Computed values

- Ti2CoAl5 [P4/mmm]: EAM (force field) Voigt–Reuss–Hill shear modulus 38.16 GPa, VRH Young's modulus 100.7 GPa, elastic modulus C11 160.7 GPa, elastic modulus C12 50.04 GPa, elastic modulus C13 74.29 GPa, elastic modulus C33 117.5 GPa
- monoclinic CBr4 [C2/c], at 8 GPa: PET-OMAD-S+D3(BJ) (machine-learned potential) volume per atom 20.1 Å3/atom; vs lab value: CBr4 (C2/c) at ambient pressure: volume 31.88 Å³/atom (diffraction)
- barium iron tantalate (Ba2FeTaO6) [P4/mmm]: MACE-MPA-0 (machine-learned potential) (remark: not the ground state; without LO-TO splitting) highest-frequency Γ mode without LO–TO splitting 652 cm-1
- HfSn4S8Se2 [C2/m], -1.5% equibiaxial strain in (001): rev-vdW-DF2 elastic strain energy 2.897 meV/atom, avg. in-plane stress (+ = tension) -1.291 GPa
- PdCuSn4 [P4/mmm]: DFT (PBEsol) (remark: without LO-TO splitting) highest-frequency Γ mode without LO–TO splitting 164 cm-1
- TaNb4C5 [R-3m], external pressure of 6 GPa: r2SCAN+rVV10 computed band gap 0.00 eV
- SrCo2GeP [Fmm2], Fmm2 ordering: MACE-MPA-0 (machine-learned potential) bulk modulus K 66 GPa
- Ta5Au [C2/m]: PET-OMAD-S (machine-learned potential) Voigt–Reuss–Hill shear modulus 57.57 GPa, VRH Young's modulus 157.1 GPa, ν (Hill average) 0.364, polycrystalline P-wave velocity 3.937 km s⁻¹, S-wave velocity of the polycrystalline material 1.818 km s⁻¹, Debye characteristic temperature from elastic data 234.8 K
- Ge4SnSTe4 [R-3m], external pressure of 0.5 GPa: DFT (PBEsol) volume per atom 25.0 Å3/atom
- SrTaNO2 [Pmc21], uniaxial strain ∥ [010]: -2%: PET-MAD-S 1.6 (machine-learned potential) elastic strain energy 3.800 meV/atom, stress along the uniaxial loading direction (positive for tension) -4.495 GPa
- Rb2UBr6 [Fm-3m]: PET-OMat-S (machine-learned potential) formation energy per atom -1.73 eV per atom
- HfSnSe2Te2 [P3m1], external pressure of 1.5 GPa: DFT-LDA near-Fermi-level density of states (DOS, window half-width ≈ 0.2 eV) 0.236 states/eV per atom
- NiPdZn10 [Imm2]: vdW-DF3-opt1 near-Fermi-level density of states (DOS, window half-width ≈ 0.4 eV) 0.282 states/eV per atom
- SnHg2ZnTe4 [R3m]: vdW-DF2 volume per atom 41.1 Å3/atom
- sodium chloride (NaCl) [R3m], ε_biax = +3% in the (11-20) plane, all other strains zero: PBEsol+D3 CBM effective mass 0.49 m0
- Mg2Y3Al [P-3m1]: DFT-LDA volume per atom 24.1 Å3/atom
- palladium disulfide (PdS2) [Pnnm], +1.2% equibiaxial strain in (100): DFT (r2SCAN) near-Fermi-level density of states (DOS, window half-width ≈ 0.2 eV) 0.536 states/eV per atom, elastic strain energy 2.104 meV/atom, avg. in-plane stress (+ = tension) 1.523 GPa
- ZrCoSi3 [Cmmm]: r2SCAN+rVV10 (remark: doubtful: it includes the strain energy of another functional's geometry) formation energy per atom -0.64 eV per atom
- Ti7CoCu8 [Pmm2], uniaxial strain ∥ [001]: -3%: EAM (force field) volume per atom 14.4 Å3/atom
- Ta4CrFe3 [I4/mmm], I4/mmm ordering, 42% unlike pairs: DFT (PBEsol) near-Fermi-level density of states (DOS, window half-width ≈ 0.4 eV) 0.798 states/eV per atom, spin polarization around the Fermi energy 39.19 %, maximum spin magnetic moment on a single atom 1.003 μ_B, energy relative to the ordered P4/mmm structure -4.386 meV/atom
- BaSbO3 [C2/m]: DFT (r2SCAN) formation energy per atom -2.27 eV per atom
- CH4N2O [Pnma]: G0W0+BSE binding energy E_bind of the lowest momentum-direct exciton 2.671 eV, photon energy of the first optically allowed exciton resonance 6.645 eV, real part of the complex refractive index at 589 nm with excitonic effects 1.605
- Sc2Ti2BiSb [I4mm]: MACE-MPA-0 (machine-learned potential) volume per atom 21.5 Å3/atom
- VCu7 [Fm-3m]: MVS net magnetic moment μ 0.39 μB/atom